Computed values

Task: estimate the HSE06@PBE result for CsGaS2-mC16 (uniaxial strain ε = -0.5% along [010]).
Answer: calculated band gap 4.04 eV

Task: estimate the GGA-PBEsol result for Hf2Pd (I4/mmm) (on the lattice of Hf2Au).
Answer: calculated band gap 0.00 eV

Task: estimate the GW (G0W0@PBE) result for cubic perovskite lanthanum aluminium oxide (biaxially strained by +1% in the (111) plane).
Answer: calculated band gap 4.72 eV
Measurements on unstrained LaAlO3 (R-3c) find a band gap of 5.6 eV (single crystal, optical measurement).

Q: What does PBE+D3(BJ) give for platinum disulphide (PtS2) (P-3m1) (biaxially strained by -1% in the (0001) plane) (remark: doubtful)?
A: The calculated band gap is 0.00 eV.
Experimentally, unstrained PtS2 (P-3m1) has a band gap of 0.95 eV (layer-type structure).

Task: estimate the WC result for Ti2Ni (Fd-3m) (at 3 GPa).
Answer: calculated band gap 0.00 eV

Task: estimate the GGA-PBE result for Nb4AsP3 (Cm) (+0.8% biaxial strain in the (100) plane).
Answer: calculated band gap 0.00 eV

Task: estimate the GGA-PBEsol result for LaB2C2 (P4/mbm) (+0.5% uniaxial strain along [110]).
Answer: calculated band gap 0.00 eV

Task: estimate the GGA-PBEsol result for ordered In0.25Al0.75N (Pmn2_1).
Answer: calculated band gap 1.99 eV

Q: What does optB88-vdW give for TiPtSi2 (Pm) (uniaxial strain ε = +3% along [100])?
A: The calculated band gap is 0.00 eV.

Task: estimate the GGA-PBEsol result for MgCo6Ge3Si3 (P-6m2) (biaxially strained by +2.4% in the (0001) plane).
Answer: calculated band gap 0.00 eV

Task: estimate the RPBE result for ZrTiO4 (Pmc21).
Answer: calculated band gap 2.64 eV
In experiments on ZrTiO4 (alloy, Pbcn), the band gap is 3.65 eV (diffuse reflectance at room temperature).

Q: What does HSE06@PBE give for diamond cubic Si (Fd-3m)?
A: The calculated band gap is 1.16 eV.
Experiment gives it a band gap of 1.1 eV (bulk).

Q: What does HSE give for 1T-stannic sulfide ((0001) biaxial strain, ε∥ = -2.4%, ε⊥ = 0)?
A: The calculated band gap is 2.06 eV.
In experiments on unstrained SnS2 (P-3m1), the band gap is 2.17 eV.

Task: estimate the SCAN result for Ru3Ir (P-3m1).
Answer: calculated band gap 0.00 eV

Q: What does revPBE give for RuIn3 (P4_2/mnm) (uniaxial strain ε = -3% along [001])?
A: The calculated band gap is 0.20 eV.

Q: What does r²SCAN give for cubic barium metatitanate (Pm-3m)?
A: The calculated band gap is 2.19 eV.
When it is measured, the band gap is 3.41 eV (thermal gap from high-temperature equilibrium conductivity (above 600 C), conductivity minimum vs PO2).

Task: estimate the HSE06@PBE result for α-quartz SiO2 (P3221).
Answer: calculated band gap 7.79 eV
Experiment gives it a band gap of 9.0 eV (quartz, approximate).

Q: What does HSE06@PBE give for aluminum orthotantalate (AlTaO4) (C2/m)?
A: The calculated band gap is 6.02 eV.

Task: estimate the GGA-PBE result for tungstia (WO3) (Cmcm).
Answer: calculated band gap 0.68 eV
When WO3 (P21/c) is measured, the band gap is 2.8 eV (approximate).

Q: What does HSE give for an ultrathin sheet of GeSb2Se2Te2 (remark: doubtful: the k-points may have missed a band edge, or a crossing of bands)?
A: The calculated band gap is 0.49 eV.

Q: What does GGA-PBE give for an ultrathin sheet of vanadium(IV) telluride (VTe2)?
A: The calculated band gap is 0.29 eV.

Q: What does GGA-PBE give for Ni6MgAlC2 (P4/mmm)?
A: The calculated band gap is 0.00 eV.

Task: estimate the GGA-PBEsol result for an ultrathin sheet of Ge2MoCrTe6.
Answer: calculated band gap 0.00 eV

Task: estimate the GGA-PBE result for ordered CuIn0.5Ga0.5O2 (P-3m1) (uniaxial strain ε = -1% along [0001]).
Answer: calculated band gap 0.44 eV

Task: estimate the GGA-PBEsol result for an ultrathin sheet of tungsten(IV) sulfide (WS2).
Answer: calculated band gap 1.94 eV

Task: estimate the GGA-PBEsol result for CsNiFeAs2 (I-4m2).
Answer: calculated band gap 0.00 eV

Task: estimate the GFN1-xTB (tight binding) result for B6N5P (Cm) (biaxially strained by +2.4% in the (001) plane).
Answer: calculated band gap 4.16 eV

Task: estimate the GGA-PBEsol result for delafossite PtCoO2 (4.5 GPa).
Answer: calculated band gap 0.00 eV
Experimentally, PtCoO2 (delafossite 3R, R-3m) at ambient pressure has a band gap of 0 eV (metallic, no gap).

Task: estimate the GW (G0W0@PBE) result for ordered Cs0.5K0.5F (P4/mmm).
Answer: calculated band gap 8.19 eV

Q: What does optB88-vdW give for a sheet of Ti2W2MoS10 (remark: doubtful: the gap is so narrow that the bands may be crossed or inverted)?
A: The calculated band gap is 0.08 eV.

Task: estimate the HSE06@PBE result for KInSe2 (I-42d) (biaxially strained by +2% in the (001) plane).
Answer: calculated band gap 1.96 eV
Measurements on KInSe2 (C2/c) find an optical gap of 2.71 eV (at an unstated temperature, from a Tauc plot of absorption, on a film).

Task: estimate the SCAN result for orthorhombic triiron boride (Pnma).
Answer: calculated band gap 0.00 eV